| formula | symmetry | case | method | volume [A^3/atom] | lab value |
|---|---|---|---|---|---|
| Nb2WHfN4 | No. 10 | - | PET-OMat-S (machine-learned potential) | 11.0 | - |
| Ni2CuSn | F-43m | at 4 GPa | PET-OMat-S (machine-learned potential) | 13.0 | Ni2CuSn (Fm-3m) at ambient pressure: volume = 13.05 Å³/atom (diffraction) |
| ZrTa2Ge3 | P-3m1 | - | MACE-MPA-0 (machine-learned potential) | 18.6 | - |
| CuPt-ordered In0.5Ga0.5Sb | - | - | r2SCAN | 32.1 | - |
| cobalt pentlandite (Co9S8) | - | biaxial ε_∥ = +2.25%, (001) plane | MACE-MPA-0 (machine-learned potential) | 14.2 | unstrained Co9S8 (Fm-3m): volume = 14.39 Å³/atom (diffraction) |
| ordered Ge0.5Sn0.25Si0.25O2 | No. 71 | biaxial ε_∥ = -0.8%, (010) plane | MACE-MPA-0 (machine-learned potential) | 9.9 | - |
| MgZnO2 | P3m1 | at 2.5 GPa | MACE-MPA-0 (machine-learned potential) | 12.0 | - |
| Mo2NbTiN4 | No. 8 | 1.5 GPa | PBE | 10.3 | - |
| In2CdSe4 | No. 111 | biaxial ε_∥ = -0.5%, (001) plane | PBEsol | 28.2 | - |
| ordered PbS0.4Se0.6 | No. 166 | - | PBE | 28.8 | - |
| ordered Mg0.5Zn0.5Si0.5Ge0.5O3 | No. 146 | - | PBE | 9.7 | - |
| Sn3Ti5 | No. 193 | - | PET-OMat-S (machine-learned potential) | 19.2 | volume = 19.13 Å³/atom (diffraction) |
| ordered Mo0.5W0.5O3 | No. 123 | biaxial ε_∥ = +0.5%, (001) plane | PET-OMat-S (machine-learned potential) | 14.3 | - |
| Cu2PdSn | Fm-3m | - | SevenNet-l3i5 (machine-learned potential) | 15.1 | - |
| Ga4AlAsPSb3 | P1 | P1 order with 60% unlike pairs | PBE | 26.6 | - |
| Yb | No. 194 | - | r²SCAN+D3(BJ) | 38.7 | Yb (Fm-3m): volume = 41.28 Å³/atom (diffraction) |